{"formula": "CdI2-type hafnium disulfide", "xc": "r2SCAN+D3(BJ)", "lattice constant a [Å]": 3.629, "lattice constant c [Å]": 5.878, "density [g/cm³]": 6.008, "mean distance to the nearest neighbour [Å]": 2.540, "shortest distance from S to its first shell of neighbours [Å]": 2.540, "longest distance from S to its first shell of neighbours [Å]": 2.540, "expt.": "a = 3.63 Å (1T), density = 6.18 g/cm³ (pycnometry)"}
{"formula": "FeIr2", "sg": "P-3m1", "xc": "DFT-r2SCAN", "lattice constant a [Å]": 2.699, "lattice constant c [Å]": 6.472, "density [g/cm³]": 17.91, "mean distance to the nearest neighbour [Å]": 2.609, "mean distance from Fe to its 12 nearest neighbours [Å]": 2.654}
{"formula": "SnGe2Si5", "sg": "P-42m", "xc": "DFT-r2SCAN", "lattice constant a [Å]": 5.637, "lattice constant c [Å]": 5.630, "density [g/cm³]": 3.753, "mean distance to the nearest neighbour [Å]": 2.413, "shortest distance from Sn to its first shell of neighbours [Å]": 2.535, "longest distance from Sn to its first shell of neighbours [Å]": 2.535}
{"formula": "In2O3", "sg": "Pbcn", "case": "+4.5% biaxial strain in the (001) plane", "xc": "DFT-r2SCAN", "lattice constant a [Å]": 8.333, "lattice constant b [Å]": 5.764, "lattice constant c [Å]": 5.399, "density [g/cm³]": 7.111, "mean distance to the nearest neighbour [Å]": 2.161, "shortest distance from O to its first shell of neighbours [Å]": 2.132, "expt.": "In2O3 (Pbcn): a = 7.929, b = 5.482, c = 5.59 Å (powder, on the paper's own axes); unstrained In2O3 (cubic Tl2O3 type, Ia-3): density = 7.14 g/cm³"}
{"formula": "Ca2MgSe3", "sg": "Immm", "xc": "DFT-r2SCAN", "lattice constant a [Å]": 4.075, "lattice constant b [Å]": 5.841, "lattice constant c [Å]": 12.25, "density [g/cm³]": 3.890, "mean distance to the nearest neighbour [Å]": 2.840, "mean distance from Ca to its 6 nearest neighbours [Å]": 2.931}
{"formula": "Ca6Pb2NF", "sg": "Fm-3m", "xc": "DFT-HSE06", "lattice constant a [Å]": 9.866, "density [g/cm³]": 4.757, "mean distance to the nearest neighbour [Å]": 2.612, "mean distance from Pb to its 12 nearest neighbours [Å]": 3.490}
{"formula": "BaMgS2", "sg": "Cmcm", "xc": "DFT-r2SCAN", "lattice constant a [Å]": 4.145, "lattice constant b [Å]": 14.16, "lattice constant c [Å]": 7.169, "density [g/cm³]": 3.563, "mean distance to the nearest neighbour [Å]": 2.622}
{"formula": "Ti2AlN", "sg": "P63/mmc", "xc": "DFT-r2SCAN", "lattice constant a [Å]": 2.978, "lattice constant c [Å]": 13.61, "density [g/cm³]": 4.345, "mean distance to the nearest neighbour [Å]": 2.263, "expt.": "a = 2.987 Å (powder, X-ray diffraction), density = 4.29 g/cm³ (H phase, from X-ray lattice parameters)"}
{"formula": "RuCoNiAl3", "sg": "P4mm", "xc": "DFT-r2SCAN", "lattice constant a [Å]": 2.928, "lattice constant c [Å]": 8.511, "density [g/cm³]": 6.820, "mean distance to the nearest neighbour [Å]": 2.497, "shortest distance from Ni to its first shell of neighbours [Å]": 2.490, "longest distance from Ni to its first shell of neighbours [Å]": 2.928}
{"formula": "YSc2AlN4", "sg": "R-3m", "case": "P = 6 GPa", "xc": "DFT-HSE06", "lattice constant a [Å]": 3.151, "lattice constant c [Å]": 30.73, "density [g/cm³]": 4.937, "mean distance to the nearest neighbour [Å]": 2.202, "shortest distance from Al to its first shell of neighbours [Å]": 2.130, "longest distance from Al to its first shell of neighbours [Å]": 2.130}
{"formula": "CsRbCa2Sb2", "sg": "P4mm", "xc": "DFT-r2SCAN", "lattice constant a [Å]": 5.423, "lattice constant c [Å]": 8.667, "density [g/cm³]": 3.531, "mean distance to the nearest neighbour [Å]": 3.401, "mean distance from Rb to its 14 nearest neighbours [Å]": 4.266}
{"formula": "cadmium metaborate (CdB2O4)", "sg": "Cccm", "case": "-0.8% [100] uniaxial strain", "xc": "DFT-r2SCAN", "lattice constant a [Å]": 4.002, "lattice constant b [Å]": 8.071, "lattice constant c [Å]": 8.085, "density [g/cm³]": 5.036, "mean distance to the nearest neighbour [Å]": 1.602, "shortest distance from B to its first shell of neighbours [Å]": 1.459}